Simulation summary

zinc-blende SiGe in F-43m, at 3 GPa
functional: PBEsol
calculated VBM–CBM gap: 0.42 eV
observed: Si0.5Ge0.5 (alloy, amorphous): optical gap = 1.45 eV (film, hydrogenated a-Si,Ge:H, about 50 at.% Ge, glow discharge, Tauc plot)

Ge₂ZrTiO₆ in No. 225
functional: LDA
electron effective mass: 0.27 m_e

CuAsF₄ in No. 166, in the unit cell of CuSbF₄
functional: r2SCAN
calculated VBM–CBM gap: 0.85 eV

HfZrTi₂N₄ in No. 47, -0.8% equibiaxial strain in (010)
functional: r2SCAN
N(E) within ~0.2 eV of EF: 0.402 states/eV per atom
total energy per atom referenced to zero strain: 2.764 meV per atom
mean biaxial stress (tension positive): -5.322 GPa

Co₂NiSi₆ in No. 164, under biaxial strain of -3.6% in the (0001) plane, other dimensions fixed
functional: PBE
N(E) within ~0.2 eV of EF: 0.235 states/eV per atom
total energy per atom referenced to zero strain: 46.38 meV per atom
mean biaxial stress (tension positive): -17.52 GPa

NaCl-type BaO
functional: revPBE+D3(BJ)
hole effective mass (harmonic mean over directions): 1.051 m_e
VRH shear modulus G: 37.23 GPa
isotropic Young's modulus in the Voigt–Reuss–Hill (VRH) scheme: 94.96 GPa
stiffness matrix element C11: 126.1 GPa
stiffness matrix element C12: 42.66 GPa
observed: shear modulus = 36 GPa (cubic, single crystal, 298 K, Hill average from single-crystal moduli), C11 = 126.1 GPa (experimental value quoted from Madelung's handbook), C12 = 49 GPa

Ba₃SnI₈ in No. 156
functional: rev-vdW-DF2
electron effective mass: 0.50 m_e

K₂CuBiBr₆ in No. 225, under an applied pressure of 1 GPa
functional: PBE
minimum optical phonon frequency ω_min at the Γ point (imaginary modes negative): -42.57 1/cm

CrNO4 in Cmcm
functional: PBEsol
average volume per atom: 14.4 Å³/atom

Pr₂Fe₁₂Si₇ in No. 174
functional: PBE
average volume per atom: 13.4 Å³/atom

NaLiS₂ in No. 187
functional: PBE
calculated VBM–CBM gap: 1.12 eV

AsI₃ in No. 148, under an applied pressure of 4 GPa
functional: r2SCAN+D3(BJ)
remark: doubtful
nearest-neighbor distance averaged over all atoms: 2.779 Å
shortest As–neighbor distance in the first coordination shell: 2.779 Å
largest As–ligand distance in the first coordination shell: 2.855 Å

W₂V₂Ge₃Si₅ in No. 6
functional: SevenNet-0 (machine-learned potential)
minimum optical phonon frequency ω_min at the Γ point (imaginary modes negative): 71.75 1/cm

413 MAX phase Ti₄AlN₃
functional: PET-MAD-S 1.6 (machine-learned potential)
remark: without LO-TO splitting
highest-frequency Γ mode without LO–TO splitting: 594 1/cm
observed: highest zone-centre phonon = 596 cm⁻¹ (highest Raman-active mode, E1g, Raman spectroscopy)

cubic Cs3Sb in Fm-3m, +1.2% uniaxial strain along [110]
functional: PBEsol
electron effective mass: 0.16 m_e

AlSc₄N₅ in No. 87, uniaxial strain ε = +1.5% along [001]
functional: PBE
calculated VBM–CBM gap: 0.31 eV

SnPbSi₂P₂As₂ in No. 8, in the unit cell of SnPbGe₂P₂As₂
functional: PBEsol
N(E) within ~0.4 eV of EF: 0.313 states/eV per atom

CsBa2AsBr2 in P-6m2, -0.75% biaxial strain in the (0001) plane
functional: PBE
calculated VBM–CBM gap: 1.04 eV

L10 NiFe in P4/mmm, -1.5% biaxial strain in the (001) plane
functional: r2SCAN
average volume per atom: 11.0 Å³/atom
observed: unstrained NiFe (P4/mmm): volume = 11.49 Å³/atom (diffraction)

YInN₂ in No. 123
functional: PET-OMAD-S (machine-learned potential)
energy per atom referenced to the Cmmm atomic arrangement: 33.41 meV per atom

Sn₂CO₆ in No. 21, under an applied pressure of 6 GPa
functional: PBE
electron effective mass: 0.38 m_e

zinc-blende GaAs in F-43m, -2.4% biaxial strain in the (001) plane
functional: PBE
minimum optical phonon frequency ω_min at the Γ point (imaginary modes negative): 260.4 1/cm

K4HBr3 in P4/mmm
functional: SevenNet-0 (machine-learned potential)
average volume per atom: 35.0 Å³/atom

Ga4N3Cl3, sheet, -2% uniaxial strain along a shortest lattice vector
functional: HSE06@PBE
remark: doubtful
electron affinity: 3.66 eV

Sc₃AlN₄ in No. 215
functional: LAK
hole effective mass (harmonic mean over directions): 1.986 m_e

GaAl₃Sb₂As₂ in No. 160
functional: AM05
ΔEf: -0.19 eV atom⁻¹

Bi₂S₃ in No. 166
functional: HSEsol
calculated VBM–CBM gap: 0.99 eV
observed: Bi2S3 (orthorhombic, Pnma): band gap = 1.3 eV

Sn₃GeO₈ in No. 65, uniaxial strain ε = -1% along [001]
functional: rigid-ion Morse (force field)
total energy per atom referenced to zero strain: 1.307 meV per atom
uniaxial stress σ (positive in tension): -3.812 GPa

AgCu2Sn in R3m, at 8 GPa
functional: r2SCAN
N(E) within ~0.2 eV of EF: 0.201 states/eV per atom

Ca₂AuAs in No. 225, +1.5% equibiaxial strain in (110)
functional: CHGNet 0.3.0 (machine-learned potential)
average volume per atom: 24.6 Å³/atom

AgPd₆AuSn₄ in No. 12
functional: PBEsol
average volume per atom: 16.9 Å³/atom

HfZrTaO₆ in No. 164, P-3m1-ordered, unlike-pair fraction 33%
functional: PBE
energy per atom referenced to the P3m1 atomic arrangement: -1.062 meV per atom